Calculated properties

We ran hybrid DFT (HSE06) on AuBaSn₃ (#107) (ε_biax = -1% in the (001) plane) and found that its computed bandgap is 0.00 eV.
When C₂₀H₈N₂S₄ (#4) (at 4.5 GPa) is calculated with optPBE-vdW, the mean atomic volume is 10.2 Å3/atom. Measurements on C20H8N2S4 (P21) at ambient pressure find a volume of 12.16 Å³/atom (298 K, diffraction).
We ran DFT (r2SCAN) on C₂N₃Ta₂W₃ (#156) and found that its density of states N(E) averaged over approximately EF ± 0.2 eV is 0.192 states/eV per atom.
We ran BLYP on Co₂MnSn (#139) (remark: not the ground state; doubtful: it includes the strain energy of another functional's geometry) and found that its formation enthalpy is 0.20 eV atom⁻¹. Measurements on Co2MnSn (Fm-3m) find a formation enthalpy of -62.5 kJ/mol (give or take 0.029, at 298 K, by direct synthesis calorimetry).